| formula | space group | method | E_form [eV atom⁻¹] | observed |
|---|---|---|---|---|
| NaVO3 | R-3 | r2SCAN | -2.45 | NaVO3 (C2/c): formation enthalpy = -1148 kJ/mol, or -2.379 eV/atom (298 K, Barin's thermochemical tables) |
| ThUC₄ | #123 | r2SCAN | -0.25 | - |
| γ-silver tungsten oxide | #227 | r²SCAN+U | -1.34 | Ag2WO4 (phase not stated): formation enthalpy = -221.2 kcal/mol (298 K) |
| silver hexachlororhenate(IV) | #87 | r²SCAN+rVV10 | -0.70 | - |
| Ce₃AcTe₂F₈ | #187 | r²SCAN+U | -3.88 | - |
| rubidium hexafluorocobaltate(III) | #71 | r²SCAN+U | -2.71 | - |
| ScPdAs | F-43m | r2SCAN | -1.14 | - |
| LuVB₄ | #191 | r2SCAN | -0.77 | - |